Computed values

Within GGA-PBEsol, nickel tantalate (No. 2) (biaxially strained by +1% in the (001) plane) is found to have a volume per atom of 12.3 A^3/atom. When unstrained NiTa2O6 (P42/mnm) is measured, the volume is 11.33 Å³/atom (diffraction).

Mg4PdZn (No. 12) was studied in SevenNet-l3i5 (machine-learned potential) (remark: doubtful: it relaxed to a cell whose proportions differ from the given one's by over 8%), where its volume per atom equals 18.9 A^3/atom.

InGa5N6 (No. 8) (biaxially strained by +1% in the (001) plane) was studied in GGA-PBE, where its volume per atom equals 12.6 A^3/atom.

Within PET-OMAD-S (machine-learned potential), Ti4CN3 (R-3m) (-0.75% biaxial strain in the (0001) plane) is found to have a volume per atom of 9.3 A^3/atom.

Within PBE+U, V2RhMoO8 (C2/m) is found to have a volume per atom of 12.4 A^3/atom.

Within optB88-vdW, ordered Mg0.5Zn0.5S0.75Se0.25 (No. 38) (biaxially strained by +2% in the (100) plane) is found to have a volume per atom of 23.5 A^3/atom.

polar orthorhombic hafnium(IV) oxide (No. 29) was studied in LDA, where its volume per atom equals 10.7 A^3/atom. When HfO2 (P21/c) is measured, the volume is 11.53 Å³/atom (diffraction).

ordered Mg0.5Zn0.5Se (No. 26) was studied in r²SCAN, where its volume per atom equals 24.5 A^3/atom.